DFT results

- rock-salt ScN: r²SCAN B0 213 GPa; vs measured: bulk modulus 221 GPa (powder, synchrotron XRD in a diamond anvil cell to 53.9 GPa)